Computed values

compound & space group & system & method & volume [Å³/atom] & expt. \\
\hline
NbHfPt$_2$Se$_8$ & C2/m & - & rVV10 & 23.4 & - \\
Zr$_3$Ni$_4$Si$_3$Ge & Imm2 & under biaxial strain of -2% in the (001) plane & DFT (PBEsol) & 13.8 & - \\
Ti4PtCu3 & Pmm2 & - & DFT (PBEsol) & 14.2 & - \\
Ru$_4$NiCu$_3$Al$_8$ & Amm2 & - & DFT (r2SCAN) & 13.0 & - \\
In3GaTeS3 & Pm & +1% biaxial strain in the (001) plane & DFT (r2SCAN) & 26.5 & - \\
Ag$_7$Pb$_3$ & C2/m & - & EAM (force field) & 20.9 & - \\
Pt$_2$AgCu$_3$ & P4/mmm & - & DFT (PBEsol) & 13.5 & - \\
Ni2In-type BaF$_2$ & - & - & PET-MAD-S 1.6 (machine-learned potential) & 16.9 & BaF2 (Fm-3m): volume 19.86 Å³/atom (diffraction) \\
Fe$_2$Pd$_5$Ni$_2$Si & P4/mmm & - & DFT-LDA & 12.7 & - \\
Ruddlesden–Popper Li$_2$SrNb$_2$O$_7$ & I4/mmm & under biaxial strain of +1% in the (001) plane & hybrid DFT (HSE06) & 11.8 & unstrained Li2SrNb2O7 (I4/mmm): volume 11.76 Å³/atom (diffraction) \\
Mg$_2$CrTaN$_4$ & P2/m & [100] axis strained uniaxially by -0.75% & DFT (r2SCAN) & 9.9 & - \\
Hf$_4$SnS$_7$Se$_3$ & P3m1 & - & HSE06+D3 & 23.8 & - \\